Simulation summary

| compound | symmetry | system | theory | result | measured |
|---|---|---|---|---|---|
| tetragonal InSnTe2 | P4/mmm | (001)-plane biaxial strain: -1% | MACE-MPA-0 (machine-learned potential) | lowest q = 0 optical phonon frequency ν_opt (minus sign if imaginary) 25.59 cm⁻¹ | - |
| trigonal MgZnTe2 | P3m1 | (11-20)-plane biaxial strain: +3% | LAK | theoretical minimum direct band gap 1.613 eV | - |
| monoclinic Ba3Pb3Nb4S16 | C2/m | - | r2SCAN+rVV10 | theoretical band gap 1.81 eV | - |
| rhombohedral Al5PAs2Sb2 | R3m | - | PET-OMat-S (machine-learned potential) | C44 30.79 GPa; ν_VRH 0.261; Vickers hardness (empirical model) 5.130 GPa; longitudinal sound speed in the polycrystalline material 5.371 km/s; S-wave velocity of the polycrystalline material 3.055 km/s; Debye characteristic temperature from elastic data 343.4 K | - |
| cubic lead fluoride | - | (111)-plane biaxial strain: -1.5% | PBEsol | E(ε) − E(0) 2.463 meV atom⁻¹; ⟨σ_∥⟩ (tension positive) -1.508 GPa | - |
| SnSSe | - | nanosheet, +1.5% in-plane uniaxial strain perpendicular to the shortest lattice vector | PBE | theoretical minimum direct band gap 0.953 eV | - |
| cubic boron arsenide | - | - | GW (G₀W₀@PBE) | theoretical band gap 1.80 eV | band gap = 1.82 eV (cubic (zinc blende), single crystal, 300 K, UV-visible absorption) |
| trigonal Sn2SbAuTe5 | P3m1 | using the Ge2SbAuTe5 cell parameters | PBE | density of states N(E) averaged over approximately E_F ± 0.2 eV 0.446 states/eV per atom | - |